## rock-salt YbP
revPBE+D3 results
B_0: 73 GPa
experiment: bulk modulus = 104 GPa (295 K, synchrotron powder X-ray diffraction under pressure)

## hexagonal Ba3ZnSb2O9 [P6_3/mmc, #194]
HSE results
lattice constant a: 5.863 angstrom
c lattice constant: 14.498 angstrom
experiment: a = 5.857 Å (6-layer polytype, 295 K, powder X-ray diffraction)

## monoclinic BiVO2(SeO3)2 [P2_1/c, #14]
MS2 results
lattice constant a: 6.847 angstrom
length of lattice vector b: 7.122 angstrom
c lattice constant: 27.297 angstrom
lattice angle β: 90.21 degrees

## monoclinic Ga4SnSe7 [Pc, #7]
revPBE results
lattice constant a: 7.832 angstrom
length of lattice vector b: 6.953 angstrom
c lattice constant: 13.550 angstrom
lattice angle β: 105.37 degrees
experiment: a = 7.577, b = 6.666, c = 13.023 Å (293 K, X-ray diffraction, on the paper's own axes)